Simulation summary

| crystal | space group | functional | average volume per atom [Å³/atom] | lab value |
|---|---|---|---|---|
| mercury sulfide | P42/mnm, tetragonal | PET-OMAD-S (machine-learned potential) | 26.6 | HgS (F-43m): volume 25.05 Å³/atom (diffraction) |
| IrNiSi | P4/nmm | PET-OMat-S (machine-learned potential) | 12.6 | - |
| strontium uranium cobalt oxide Sr2UCoO6 | Fm-3m, cubic | r2SCAN meta-GGA | 13.7 | - |
| Pt9LiAg2 | P-3m1 | MACE-MPA-0 (machine-learned potential) | 15.5 | - |
| intermetallic MnPt4Zn3 | Pmmm, orthorhombic | GGA-PBEsol | 14.1 | - |
| cobalt dicyanamide | P42/mnm, tetragonal | r2SCAN+rVV10 | 14.5 | CoC4N6 (Pnnm): volume 14.16 Å³/atom (123 K, diffraction) |
| intermetallic Sr3Au4Al2 | C2/m, monoclinic | GGA-PBEsol | 24.1 | - |
| yttrium germanide YGe2 | Fddd, orthorhombic | GGA-PBEsol | 21.1 | - |
| Mo3RuCN | C2, monoclinic | GGA-PBEsol | 11.7 | - |
| Pt10In5Ga | P2/m | HSE06 hybrid DFT | 16.5 | - |
| intermetallic TaMnNi5Rh | Pmmm, orthorhombic | r2SCAN meta-GGA | 12.1 | - |
| BaSeAs2O8 | C2/m, monoclinic | r2SCAN meta-GGA | 15.0 | - |
| Co2Pd4Ni5 | C2/m | EAM (force field) | 12.6 | - |
| Zr4C2PSe | P-6m2, hexagonal | r2SCAN+SOC | 16.2 | - |
| intermetallic FeIr2Ni8 | C2/m, monoclinic | MACE-MPA-0 (machine-learned potential) | 11.8 | - |
| Al4N2PAs | P3m1, trigonal | r2SCAN meta-GGA | 15.5 | - |
| magnesium bismuth fluoride MgBi2F12 | P-1, triclinic | r2SCAN+D3(BJ) | 13.5 | - |
| intermetallic LaYAgAl | P4mm, tetragonal | r2SCAN meta-GGA | 25.6 | - |
| cesium lanthanum ruthenium oxide Cs2LaRuO6 | I4/mmm, tetragonal | SevenNet-l3i5 (machine-learned potential) | 16.9 | - |
| ordered YTe0.5Se0.5 | P63/mmc, hexagonal | GGA-PBEsol | 25.4 | - |
| NaLiCO3 | P63/mmc | r2SCAN meta-GGA | 11.8 | NaLiCO3 (P1): volume 10.78 Å³/atom (295 K, diffraction) |
| TaNbTe8 | P422 | optB86b-vdW | 29.4 | - |
| BaAg2SiS2Te2 | C2 | GGA-PBEsol | 26.0 | - |
| sodium magnesium copper fluoride NaMgCuF6 | P312, trigonal | GGA-PBEsol | 12.6 | - |
| intermetallic TaAlCu4 | F-43m, cubic | GGA-PBEsol | 13.0 | - |
| intermetallic YCdAl | Cmcm, orthorhombic | GGA-PBEsol | 22.1 | - |
| SrAuAl | Pnma | MACE-MPA-0 (machine-learned potential) | 24.1 | - |
| intermetallic BaAl2Sn2 | P4/nmm, tetragonal | GGA-PBEsol | 26.7 | - |
| cobalt iron germanide Co2FeGe | Pm-3m, cubic | GGA-PBEsol | 11.3 | - |
| silver zinc aluminum sulfide AgZn2AlS4 | I-42m, tetragonal | DFT-LDA | 19.3 | - |
| lead aluminate | Ama2, orthorhombic | GGA-PBEsol | 14.2 | volume 14.14 Å³/atom (diffraction) |
| SrMgSi | Pnma | GGA-PBEsol | 24.6 | - |